PBE+D3 run on AuCuSnBi (space group P3m1, No. 156) finished: N(E) within ~0.4 eV of E_F = 0.377 states/eV per atom
PBE+D3(BJ)+SOC run on Cd(001) slab (space group Fm-3m, No. 225), 6.8 Å thin film finished: WF = 3.97 eV [expt.: Cd (P63/mmc): work function 4.1 eV (value at 0 K)]
DFT-PBE run on GaAlN2 (space group P3m1, No. 156), point defect V_N^{0} (next to 1 Al and 3 Ga), supercell size: 36 atoms (remark: doubtful: the moment doesn't fit the electron count, so bands are partly filled on this k-mesh) finished: net spin magnetic moment per cell = 0.554 μ_B, highest spin moment of any atom = 0.059 μ_B
DFT (r2SCAN) run on MgZn3O4 (space group Pm-3m, No. 221) finished: lattice constant a = 4.259 angstrom
DFT-PBE run on B3 AlP(110) slab, 5.8 Å thin film finished: valence band maximum below the vacuum level = 5.58 eV
hybrid DFT (HSE06) run on BN (space group P-6m2, No. 187), freestanding sheet, 3L finished: theoretical min. direct gap = 5.932 eV [expt.: BN (hexagonal layered, P63/mmc): smallest direct gap 6.36 eV (film, 300 K, photocurrent excitation spectroscopy)]
vdW-DF-cx run on HgIn2, slab cut parallel to the (100) plane, thickness ~9 Å, Zn replacing the outermost Hg atoms (remark: doubtful) finished: N(E) within ~0.2 eV of E_F = 0.502 states/eV per atom
DFT-PBE run on Cd2ZnSeTe2 (space group Imm2), (010) surface, 4.3 Å film finished: valence band maximum below the vacuum level = 5.07 eV
GLLB-SC run on InS (space group P63/mmc), sheet, 2 layers finished: theoretical min. direct gap = 2.548 eV [expt.: bulk InS (β, orthorhombic): smallest direct gap 2.58 eV]
SCAN run on Li2RhGa (space group F-43m, No. 216) finished: N(E) within ~0.4 eV of E_F = 0.310 states/eV per atom
DFT-PBE run on MnFe2Co(11-20) slab (space group P3m1, No. 156), 3.7 Å thin film (remark: doubtful: the cells may differ in a second way, such as a distortion that only some of them made, so their differences needn't come from the stated change) finished: N(E) within ~0.2 eV of E_F = 2.232 states/eV per atom
MACE-MPA-0 (machine-learned potential) run on Ru2PtNi (space group P4mm, No. 99) finished: lowest q = 0 optical phonon frequency ν_opt (minus sign if imaginary) = 92.43 1/cm
DFT (r2SCAN) run on CdMgS2 (space group P3m1, No. 156), point defect V_Cd^{0}, supercell size: 36 atoms finished: net spin magnetic moment per cell = 2 μ_B, highest spin moment of any atom = 0.267 μ_B
revPBE run on NaBiO2(001) slab (space group C2/c, No. 15), 4.8 Å thin film finished: valence band maximum below the vacuum level = 4.45 eV
SevenNet-l3i5+D3(BJ) (machine-learned potential) run on AlSe (space group C2/m, No. 12) finished: E_f = -0.59 eV atom⁻¹
DFT (r2SCAN) run on Li3Ag2(110) slab (space group P4/mmm, No. 123), 8.9 Å thin film (remark: doubtful: it includes the strain energy of another functional's geometry) finished: surface formation energy = 0.64 J/m2
DFT-PBEsol run on KGaF4(100) slab (space group I-4m2, No. 119), 3.7 Å thin film (remark: doubtful: the pseudopotential, basis or grid may have caused an error) finished: mean nearest-neighbour (NN) spacing = 2.052 angstrom, shortest interatomic distance = 1.869 angstrom
MACE-MPA-0 (machine-learned potential) run on PtS2, point defect V_Pt^{0} in a sheet, supercell size: 36 atoms, chemical potential limit: Pt-rich finished: E_f = 4.05 eV
DFT-PBE run on KO3Cl(100) slab (space group Pnma, No. 62), 20.7 Å thin film finished: surface formation energy = 0.07 J/m2
DFT (LDA) run on YBiI6 (space group R3, No. 146) (remark: doubtful: it includes the strain energy of another functional's geometry) finished: E_f = -1.32 eV atom⁻¹
DFT-PBEsol run on ScTaC2 (space group R-3m, No. 166) (remark: without LO-TO splitting) finished: highest-frequency Γ mode without LO–TO splitting = 717 1/cm
DFT-PBE run on zincblende InP(110) slab (space group F-43m, No. 216), 4.2 Å thin film finished: electron affinity χ = 3.40 eV [expt.: electron affinity 4.4 eV ((110) face, derived from the photoelectric threshold)]
DFT-PBE run on CsRbPbSnCl6 (space group P2/m, No. 10) (remark: doubtful: it includes the strain energy of another functional's geometry) finished: E_f = -1.51 eV atom⁻¹
HSEsol run on In2SeS (space group P-3m1), sheet, 1 layer finished: theoretical min. direct gap = 2.631 eV